Calculations on Zr2STe3 (Cm, No. 8) with TASK yield an electronic DOS in a window of about ±0.4 eV centered on the Fermi energy of 0.119 states/eV per atom.

Calculations on TaNb2N3 (P-62c, No. 190) with OFR2 yield an electronic DOS in a window of about ±0.4 eV centered on the Fermi energy of 0.157 states/eV per atom and an excess enthalpy over a mechanical mixture of P-62m TaN and P-62m NbN of -3.600 meV atom⁻¹.

With hybrid DFT (HSE06), we obtain for La6Te4SO (C2/m, No. 12) (at 8 gigapascals) an electronic DOS in a window of about ±0.4 eV centered on the Fermi energy of 0.403 states/eV per atom.

With rVV10, we obtain for Pt2S2SeTe (Pm, No. 6) an electronic DOS in a window of about ±0.4 eV centered on the Fermi energy of 0.284 states/eV per atom.

Calculations on Co3NiSi8 (Pm-3m) (+1.5% biaxial strain in the (110) plane) with DFT (r2SCAN) yield an electronic DOS in a window of about ±0.4 eV centered on the Fermi energy of 0.281 states/eV per atom, an E_strain of 5.630 meV atom⁻¹ and a mean biaxial stress (tension positive) of 4.625 GPa.

With DFT (PBEsol), we obtain for Zr4Al7B (P-6m2, No. 187) an electronic DOS in a window of about ±0.4 eV centered on the Fermi energy of 0.354 states/eV per atom, a G_Hill of 64.02 GPa, a Hill-averaged Young's modulus of 161.9 GPa, an ω_max(Γ) of the simulation cell of 476.6 cm^-1, a polycrystalline Poisson's ratio ν (Hill average) of 0.265 and an isotropic aggregate VP of 6.577 km s⁻¹.

With DFT (PBEsol), we obtain for InGaAl2N3As (Pm, No. 6) an electronic DOS in a window of about ±0.4 eV centered on the Fermi energy of 0.145 states/eV per atom, an ω_max(Γ) of the simulation cell of 584.9 cm^-1 and an excess enthalpy over a mechanical mixture of Pm Ga2Al2N3As and Pm In2Al2N3As of 45.19 meV atom⁻¹.

With hybrid DFT (HSE06), we obtain for Ba3NbSn2O9 (P-3m1, No. 164) an electronic DOS in a window of about ±0.4 eV centered on the Fermi energy of 0.125 states/eV per atom.

With r2SCAN+rVV10, we obtain for Hg2IrCu3 (R-3m, No. 166) an electronic DOS in a window of about ±0.4 eV centered on the Fermi energy of 0.391 states/eV per atom.

With r2SCAN+D3(BJ), we obtain for Ta2W2S7Se (P3m1, No. 156) an electronic DOS in a window of about ±0.4 eV centered on the Fermi energy of 0.326 states/eV per atom.

With PBEsol+SOC, we obtain for molybdenum diarsenide (Pa-3, No. 205) an electronic DOS in a window of about ±0.4 eV centered on the Fermi energy of 0.831 states/eV per atom, a maximum local spin moment of 1.852 μB and a maximum magnitude of the site-projected orbital moment of 0.041 μB.

Calculations on Mg2MnRuAl2 (Cmmm, No. 65) with DFT (r2SCAN) yield an electronic DOS in a window of about ±0.4 eV centered on the Fermi energy of 0.472 states/eV per atom, a spin polarization P close to the Fermi level of -33.44 %, an ω_max(Γ) of the simulation cell of 377.3 cm^-1, a maximum local spin moment of 3.461 μB and an excess enthalpy over a mechanical mixture of Pmmm MgRuAl and Pmmm MgMnAl of -28.66 meV atom⁻¹.

Calculations on Fe2RuAl3 (P4/mmm, No. 123) with DFT (PBEsol) yield an electronic DOS in a window of about ±0.4 eV centered on the Fermi energy of 0.992 states/eV per atom, a spin polarization P close to the Fermi level of -44.64 %, an ω_max(Γ) of the simulation cell of 379.5 cm^-1 and a maximum local spin moment of 0.809 μB.

With SCAN+rVV10, we obtain for BaCo2Sb2 (Fmmm, No. 69) an electronic DOS in a window of about ±0.4 eV centered on the Fermi energy of 0.652 states/eV per atom, a spin polarization P close to the Fermi level of -10.41 % and a maximum local spin moment of 1.017 μB.

With hybrid DFT (HSE06), we obtain for V3CrMo (Cmcm, No. 63) an electronic DOS in a window of about ±0.4 eV centered on the Fermi energy of 0.718 states/eV per atom and an ω_max(Γ) of the simulation cell of 317.7 cm^-1.

Calculations on Sr2Au3Si (Pmm2) with HSE12s+SOC yield an electronic DOS in a window of about ±0.4 eV centered on the Fermi energy of 0.392 states/eV per atom.

With HISS, we obtain for YRh2Al2 (Fmmm) an electronic DOS in a window of about ±0.4 eV centered on the Fermi energy of 0.364 states/eV per atom and an ω_max(Γ) of the simulation cell of 387.3 cm^-1.

Calculations on TaAu4 (C2/m) with hybrid DFT (HSE06) yield an electronic DOS in a window of about ±0.4 eV centered on the Fermi energy of 0.487 states/eV per atom and an ω_max(Γ) of the simulation cell of 153.9 cm^-1.

Calculations on Ba6Sr2CaZn3 (Cmm2, No. 35) with WC yield an electronic DOS in a window of about ±0.4 eV centered on the Fermi energy of 1.196 states/eV per atom.

Calculations on Ga4NP2As (Pmm2) with DFT-LDA yield an electronic DOS in a window of about ±0.4 eV centered on the Fermi energy of 0.029 states/eV per atom.

With v2-sregTM, we obtain for Ta2Nb3HfC6 (P3m1, No. 156) (same cell size and shape as Ta2Nb3VC6) an electronic DOS in a window of about ±0.4 eV centered on the Fermi energy of 0.306 states/eV per atom.

Calculations on Mo2WRh5 (Amm2, No. 38) with HISS+SOC yield an electronic DOS in a window of about ±0.4 eV centered on the Fermi energy of 0.469 states/eV per atom and an excess enthalpy over a mechanical mixture of Amm2 Mo3Rh5 and Amm2 W3Rh5 of -10.92 meV atom⁻¹.

Calculations on eta-manganese(II) nitride (I4/mmm, No. 139) with hybrid DFT (HSE06) yield an electronic DOS in a window of about ±0.4 eV centered on the Fermi energy of 0.154 states/eV per atom and a maximum local spin moment of 3.931 μB. Measurements on it find an ordered moment of 3.4 μB (for Mn, 11 K, neutron powder diffraction).

Calculations on AuSn (I4/mmm, No. 139) with r2SCAN+D3(BJ) yield an electronic DOS in a window of about ±0.4 eV centered on the Fermi energy of 0.438 states/eV per atom.

Calculations on niobium disulfide (C2/m, No. 12) with rev-vdW-DF2 yield an electronic DOS in a window of about ±0.4 eV centered on the Fermi energy of 0.523 states/eV per atom.

Calculations on SnGe7Pb4 (P3m1) with HISS (remark: doubtful) yield an electronic DOS in a window of about ±0.4 eV centered on the Fermi energy of 0.122 states/eV per atom.

With hybrid DFT (HSE06), we obtain for CrTaAs2 (P-3m1, No. 164) an electronic DOS in a window of about ±0.4 eV centered on the Fermi energy of 0.364 states/eV per atom, an ω_max(Γ) of the simulation cell of 259.0 cm^-1 and a maximum local spin moment of 3.511 μB.

With DFT (r2SCAN), we obtain for W3VSi2C6 (P3m1, No. 156) (at 5 gigapascals) an electronic DOS in a window of about ±0.4 eV centered on the Fermi energy of 0.462 states/eV per atom.

Calculations on Hf2Ti2Al3 (P6/mmm, No. 191) with DFT (PBEsol) yield an electronic DOS in a window of about ±0.4 eV centered on the Fermi energy of 0.599 states/eV per atom, a G_Hill of 92.45 GPa, a Hill-averaged Young's modulus of 221.6 GPa, a single-crystal elastic constant C11 of 246.1 GPa, a single-crystal elastic constant C12 of 52.60 GPa and a single-crystal elastic constant C13 of 67.46 GPa.

Calculations on Ta4Nb3 (P6/mmm, No. 191) with BLYP yield an electronic DOS in a window of about ±0.4 eV centered on the Fermi energy of 1.035 states/eV per atom.

With DFT (r2SCAN), we obtain for SnPb5Si4Ge2 (Cm) an electronic DOS in a window of about ±0.4 eV centered on the Fermi energy of 0.085 states/eV per atom, an ω_max(Γ) of the simulation cell of 362.2 cm^-1 and an excess enthalpy over a mechanical mixture of Imm2 Sn3Si2Ge and Imm2 Pb3Si2Ge of 12.30 meV atom⁻¹.

Calculations on MnWB4 (Immm, No. 71) with vdW-DF-C09 yield an electronic DOS in a window of about ±0.4 eV centered on the Fermi energy of 0.498 states/eV per atom, a spin polarization P close to the Fermi level of 13.28 % and a maximum local spin moment of 2.741 μB.